Computed values

Compound, Space group, Theory, Remark, Result, observed
molybdenum(III) fluoride (MoF3), R-3c, r²SCAN+U, -, largest atomic moment 1.75 μB; magnetisation 0.00 T; lead of parallel spins over the best other order -12 meV per magnetic atom, "ordered moment 3 μB (distorted ReO3 type, for Mo)"
MgRh2P, Fm-3m, DFT-r2SCAN, -, largest atomic moment 0.48 μB; magnetisation 0.22 T; size of the spin polarisation at Fermi level 71 %; lead of parallel spins over the best other order 29.9 meV per magnetic atom, -
cubic Laves phase LuFe2, -, DFT-r2SCAN, -, largest atomic moment 2.51 μB; magnetisation 0.92 T; size of the spin polarisation at Fermi level 74 %; lead of parallel spins over the best other order 82 meV per magnetic atom, "ordered moment 1.7 μB (C15 cubic Laves, for Fe, neutron diffraction), saturation moment per atom 0.99 μB (4.2 K, saturation magnetization)"
MoCoP, P4/nmm, DFT-r2SCAN, -, largest atomic moment 0.51 μB; magnetisation 0.01 T; size of the spin polarisation at Fermi level 39 %, -
Nd2TcN3, Immm, r²SCAN+rVV10, 4f moments left out, largest atomic moment 0.62 μB; magnetisation 0.00 T; size of the spin polarisation at Fermi level 0.0 %; lead of parallel spins over the best other order -48 meV per magnetic atom, -
Ni2Si5P7, C2, DFT-r2SCAN, -, largest atomic moment 0.29 μB; magnetisation 0.00 T; lead of parallel spins over the best other order -10 meV per magnetic atom, -
TiTaMo3S10, Cm, DFT-r2SCAN, -, largest atomic moment 0.15 μB; magnetisation 0.01 T; size of the spin polarisation at Fermi level 11 %; lead of parallel spins over the best other order 5 meV per magnetic atom, -
Sr2RuRh3, R-3m, DFT-PBEsol, -, largest atomic moment 0.61 μB; magnetisation 0.11 T; size of the spin polarisation at Fermi level 11 %; lead of parallel spins over the best other order 10 meV per magnetic atom, -
Rh2CoGa, P4/mmm, DFT-r2SCAN, -, largest atomic moment 2.29 μB; magnetisation 0.69 T; size of the spin polarisation at Fermi level 74 %; lead of parallel spins over the best other order 50 meV per magnetic atom, -
Zr2TiPt, P42/mmc, DFT-r2SCAN, -, largest atomic moment 0.50 μB; magnetisation 0.00 T; size of the spin polarisation at Fermi level 0.0 %; lead of parallel spins over the best other order -4 meV per magnetic atom, -
Y2MgRu2, Immm, DFT-r2SCAN, the magnetic order is undecided, largest atomic moment 0.42 μB; magnetisation 0.00 T; size of the spin polarisation at Fermi level 0.0 %; lead of parallel spins over the best other order -3 meV per magnetic atom, -
manganese(IV) fluoride (MnF4), Pna21, r²SCAN+U, -, largest atomic moment 2.35 μB; magnetisation 0.00 T; lead of parallel spins over the best other order -4 meV per magnetic atom, -
Mg3Ti5C2O4, R-3m, DFT-r2SCAN, the magnetic order is undecided, largest atomic moment 0.33 μB; lead of parallel spins over the best other order -2 meV per magnetic atom, -
KNi3TlS2, R-3m, DFT-r2SCAN, the magnetic order is undecided, largest atomic moment 0.05 μB; magnetisation 0.01 T; size of the spin polarisation at Fermi level 35 %; lead of parallel spins over the best other order 1 meV per magnetic atom, -
Mn2FeCoNi, Cmmm, DFT-r2SCAN, -, largest atomic moment 3.63 μB; magnetisation 0.00 T; size of the spin polarisation at Fermi level 0.0 %; lead of parallel spins over the best other order -84 meV per magnetic atom, -
AuNbO2Br4, P42/mmc, r²SCAN+rVV10, -, largest atomic moment 0.09 μB; magnetisation 0.01 T; size of the spin polarisation at Fermi level 11 %; lead of parallel spins over the best other order 12.1 meV per magnetic atom, -
ThAl, Cmcm, DFT-r2SCAN, the magnetic order is undecided, largest atomic moment 0.16 μB; magnetisation 0.10 T; size of the spin polarisation at Fermi level 22 %; lead of parallel spins over the best other order 9 meV per magnetic atom, -
GdIrH6, F-43m, DFT-HSE06, -, largest atomic moment 6.94 μB; magnetisation 0.98 T; lead of parallel spins over the best other order 1 meV per magnetic atom, -
NaNi2O4, Pm, DFT-r2SCAN, the magnetic order is undecided, largest atomic moment 0.82 μB; magnetisation 0.15 T; size of the spin polarisation at Fermi level 100 %; lead of parallel spins over the best other order 0.0 meV per magnetic atom, -
Eu2SnCl6, P-3m1, r²SCAN+rVV10, the magnetic order is undecided, largest atomic moment 6.89 μB; magnetisation 0.67 T; lead of parallel spins over the best other order 0.0 meV per magnetic atom, -
CoCu2Ga4, P4/mmm, DFT (LDA), -, largest atomic moment 0.45 μB; magnetisation 0.00 T; size of the spin polarisation at Fermi level 0.0 %; lead of parallel spins over the best other order -2 meV per magnetic atom, -
TlCrS2, R3m, HSE06+D3, -, largest atomic moment 2.88 μB; magnetisation 0.43 T; lead of parallel spins over the best other order 0.0 meV per magnetic atom, "TlCrS2 (phase not stated): saturation moment per atom 0.497 μB (powder, 3 K)"
ordered ScCr2In0.5Ga0.5, R-3m, r²SCAN+rVV10, -, largest atomic moment 3.65 μB; magnetisation 0.00 T; lead of parallel spins over the best other order -685 meV per magnetic atom, -
copper chromium disulfide (CuCrS2), R3m, DFT-r2SCAN, -, largest atomic moment 2.75 μB; magnetisation 0.00 T; lead of parallel spins over the best other order -4 meV per magnetic atom, "ordered moment 2.37 μB (for Cr, by neutron diffraction)"